At the GW (G0W0@PBE) level, wurtzite cadmium sulfide [P63mc] (+2.4% uniaxial strain parallel to [0001]) shows a calculated energy gap of 2.1 eV. In experiments on unstrained CdS (wurtzite, P63mc), the band gap is 2.42 eV (at Γ).

At the GGA-PBE level, a sheet of Y2Ge2S5 shows a calculated energy gap of 1.1 eV.

According to GGA-PBEsol, magnesium cadmium zinc oxide (MgCdZnO3) [P3m1] ((0001) in-plane biaxial strain of -1%) has a calculated energy gap of 1.0 eV.

At the GGA-PBE level, hafnium diselenide [P-3m1] (in the HfS2 lattice) shows a calculated energy gap of 0.0 eV. Experiment gives unstrained HfSe2 (P-3m1) a band gap of 1.13 eV.

According to r2SCAN meta-GGA, ramsdellite MnO2 [Pnma] (+3% biaxial strain in the (001) plane) has a calculated energy gap of 1.7 eV. As measured, unstrained MnO2 (β) has a band gap of 0.26 eV (thermal gap from intrinsic conduction, intrinsic conductivity vs temperature).

According to GGA-PBE, rock-salt neodymium monotelluride has a calculated energy gap of 0.0 eV.

At the GGA-PBE level, Sb3AsS3 [R3m] shows a calculated energy gap of 1.5 eV.

At the PBE0@PBE level, CdZnNb2S7 [C2] (+0.75% biaxial strain in the (001) plane) shows a calculated energy gap of 2.3 eV.

At the GW (G0W0@LDA) level, tungsten molybdenum sulfide (WMoS4) [P-6m2] (at 1 GPa) shows a calculated energy gap of 1.2 eV. Measurements on WMoS4 (alloy, P63/mmc) at ambient pressure find a band gap of 1.4 eV (photoluminescence at ambient conditions).

According to r2SCAN meta-GGA, BaZrS3 [P63/mmc] (on the lattice of BaZrSe3) has a calculated energy gap of 0.6 eV. In the lab, unstrained BaZrS3 (distorted perovskite, Pnma) shows a band gap of 1.81 eV (ceramic, 300 K, photoluminescence).

According to PBE0+D3(BJ), In3P2As [P3m1] has a calculated energy gap of 1.3 eV.

At the HSE06@PBE level, α-quartz-type GaAsO4 [P3121] shows a calculated energy gap of 5.0 eV.